Simulation summary

[GFN1-xTB (tight binding)] ordered Sn0.125Ge0.125Si0.75 [Pmm2], applied [010]–[001] shear of +3% (remark: doubtful: the gap is so narrow that the bands may be crossed or inverted): calculated smallest direct gap = 0.248 eV
[DFT-HSE06] Lu2O3 [Pbcn]: calculated smallest direct gap = 5.856 eV; vs measured: Lu2O3 (cubic, Ia-3): band gap = 5.8 eV
[HISS] AsGaPt2Zr2 [I-42d]: calculated smallest direct gap = 1.546 eV
[DFT-HSE06] BiInS3 [P21/m], +1.6% biaxial (010) strain at constant perpendicular cell length: calculated smallest direct gap = 2.354 eV; vs measured: BiInS3 (Pnma): band gap = 1.3 eV (film, 500 nm, optical absorption)
[DFT-HSE06] GaN [P42/mnm]: calculated smallest direct gap = 3.196 eV; vs measured: GaN (P63mc): band gap = 3.39 eV (bulk)
[DFT-PBEsol] CsF6LiPt [P312]: calculated smallest direct gap = 2.793 eV
[HSEsol] Ba2FO3Sc [P4/nmm]: calculated smallest direct gap = 5.180 eV
[BEEF-vdW] ordered Sc0.6Ga0.4N [R-3m], in the unit cell of Sc3In2N5: calculated smallest direct gap = 1.707 eV
[DFT-r2SCAN] Au2SSe3SiSr [P1], in the unit cell of SrAg2SiSSe3 (remark: doubtful: the gap is so narrow that the bands may be crossed or inverted): calculated smallest direct gap = 0.586 eV
[HISS+SOC] PtS [P42/m], +0.75% isotropic strain within the (001) plane: calculated smallest direct gap = 1.875 eV, energy relative to the unstrained cell = 1.661 meV/atom, mean in-plane stress, positive in tension = 2.080 GPa; vs measured: unstrained PtS (P42/mmc): band gap = 1.4 eV (powder, diffuse reflectance)
[HSE06+D3(BJ)] ordered Mg0.5Zn0.5I1.5Br0.5 [P1]: calculated smallest direct gap = 4.468 eV
[DFT-HSE06] delafossite AlCuO2 [R-3m], +1% isotropic strain within the (10-10) plane: calculated smallest direct gap = 3.998 eV
[mBJ] CCdN2 [R-3m]: calculated smallest direct gap = 4.033 eV
[optB88-vdW] ordered Cd0.75Zn0.25Se0.25Te0.75 [R3m], -0.75% isotropic strain within the (10-10) plane: calculated smallest direct gap = 0.259 eV
[HLE16] CdLiNbPt [F-43m], in the unit cell of LiNbPtZn: calculated smallest direct gap = 0.195 eV
[DFT-HSE06] AlB4N5 [I-4m2], -2.25% biaxial (001) strain at constant perpendicular cell length: calculated smallest direct gap = 5.344 eV